Computed values

formula & space group & case & functional & remark & atomic volume [Å^3/atom] & observed \\
\hline
CsLa$_2$O$_4$Rb & P$\bar{6}$m2 & -3% axial strain in the [1$\bar{1}$00] direction & SevenNet-l3i5 (machine-learned potential) & - & 20.6 & - \\
ZrSe2 & R-3m & - & PET-OMat-S+D3(BJ) (machine-learned potential) & - & 25.1 & - \\
antiperovskite InNSc$_3$ & Pm$\bar{3}$m & - & PET-OMAD-S (machine-learned potential) & - & 17.2 & volume 17.60 Å³/atom (diffraction) \\
Al$_4$Bi$_4$GaInP$_2$ & Cm & - & DFT (LDA) & - & 27.6 & - \\
Hg$_2$S$_6$SnZn$_3$ & P1 & -2.4% axial strain in the [100] direction & DFT-PBEsol & - & 22.8 & - \\
ScRhCoSi2 & C2 & -0.5% uniaxial strain along [100] & PET-OMat-S (machine-learned potential) & - & 14.7 & - \\
Mn3FePd4 & P2/m & -1% biaxial strain in the (001) plane & DFT-PBEsol & - & 13.9 & - \\
Sr2Pd2Al & Fdd2 & -1% biaxial strain in the (001) plane & DFT-r2SCAN & - & 24.5 & unstrained Sr2Pd2Al (Fdd2): volume 24.52 Å³/atom (293 K, diffraction) \\
AlTi2SmN & No. 123 & - & DFT-PBEsol & - & 16.4 & - \\
Ca$_2$GaNbO$_6$ & I4/m & - & DFT-r2SCAN & - & 11.6 & - \\
Al$_6$As$_5$BP$_2$ & Imm2 & - & DFT-r2SCAN & - & 20.8 & - \\
scandium disilicide (ScSi$_2$) & Cmcm & - & PET-MAD-S 1.6 (machine-learned potential) & - & 17.0 & ScSi2 (P6/mmm): volume 15.02 Å³/atom (diffraction) \\
La3Li3Sb4 & I-43d & - & PET-OMat-S (machine-learned potential) & - & 25.3 & - \\
C4H6As10 & P21/c & at 0.5 GPa & r2SCAN+D3(BJ) & - & 16.7 & - \\
CoGaRuTa & F$\bar{4}$3m & biaxially strained by -1% in the (111) plane & PET-OMat-S (machine-learned potential) & - & 14.0 & - \\
AgOY$_3$ & P4/mbm & - & DFT-PBEsol & - & 20.6 & - \\
Cl$_4$Ge$_2$H$_2$ & P2$_1$/c & - & DFT (LDA) & - & 20.5 & - \\
C$_7$H$_9$N & Fdd2 & at p = 0.5 GPa & PET-OMat-S+D3(BJ) (machine-learned potential) & - & 8.6 & C7H9N (Fdd2) at ambient pressure: volume 9.48 Å³/atom (120 K, diffraction) \\
Cl$_3$H$_4$NSn & R3 & - & PBEsol+D3(BJ) & doubtful: it relaxed to a cell whose proportions differ from the given one's by over 8% & 17.5 & - \\
HgLi$_2$S$_2$Se$_2$Si & Fmm2 & - & DFT-PBEsol & - & 22.1 & - \\
AlAsSe & P2$_1$/m & - & HSE06+D3 & - & 26.9 & - \\
Sr2CoN2O8 & C2/m & at 2 GPa & DFT-PBEsol & doubtful & 12.3 & - \\
F$_2$HK & R$\bar{3}$m & - & DFT-PBEsol & - & 17.0 & F2HK (I4/mcm): volume 13.68 Å³/atom (diffraction) \\
MgAg4P2 & P42/mnm & - & DFT-r2SCAN & - & 18.6 & - \\
S$_4$Sn$_2$Te$_2$Zr & P$\bar{3}$m1 & at p = 6 GPa & rev-vdW-DF2 & - & 22.6 & - \\
HgMg$_5$S$_4$Se$_2$ & P3m1 & - & DFT-r2SCAN & - & 24.3 & - \\
Bi$_2$FeO$_9$Sr$_3$ & P$\bar{3}$m1 & - & DFT-PBEsol & - & 14.1 & - \\
CaMg$_4$O$_6$Sr & C2/m & biaxially strained by +1% in the (001) plane & DFT-HSE06 & - & 12.0 & - \\
SeSiY$_2$ & R$\bar{3}$m & - & MACE-MPA-0 (machine-learned potential) & - & 24.9 & - \\
LuN$_4$Ti$_3$ & P6$_3$/mmc & - & MACE-MPA-0 (machine-learned potential) & - & 10.4 & - \\
NaK5P2 & P3m1 & - & PBEsol+D3(BJ) & - & 30.4 & - \\
FeB-type titanium monoboride & - & biaxially strained by -1.2% in the (010) plane & DFT-PBEsol & - & 10.2 & unstrained TiB (Pnma): volume 10.67 Å³/atom (diffraction) \\